DFT results

When ScN (Fm-3m) (at 9 GPa) is calculated with PET-OMat-S (machine-learned potential) (remark: without LO-TO splitting), the maximum zone-center phonon frequency (no LO-TO splitting) is 316 1/cm. In the lab, ScN (Fm-3m) shows a highest zone-centre phonon of 340.7 cm⁻¹ (film, spectroscopic ellipsometry).
When YPb2PS6 (Fm-3m) is calculated with PET-MAD-S 1.6 (machine-learned potential), the mean atomic volume is 22.5 Å3/atom.
When ReMoO6 (P21/m) is calculated with PET-MAD-S 1.6 (machine-learned potential), the mean atomic volume is 13.4 Å3/atom.
We ran HSE06@PBE on Pb2CdCl6 (I4/mmm) and found that its calculated min. direct gap is 3.697 eV.
We ran TPSS on TaIrSi2 (Pmc21) and found that its mean atomic volume is 14.5 Å3/atom.
When GaBSb2 (P3m1) is calculated with PBE, the average DOS within approximately ±0.2 eV of the Fermi level is 0.097 states/eV per atom.
When stannite-type Cu2ZnGeS4 is calculated with HSEsol, the calculated energy gap is 1.58 eV. As measured, it has a band gap of 2.25 eV (stannite, 300 K, direct).
We ran PET-MAD-S 1.6 (machine-learned potential) on In7GaZrSe7 (P3m1) (remark: doubtful: it includes the strain energy of another functional's geometry) and found that its formation enthalpy is -0.55 eV atom⁻¹.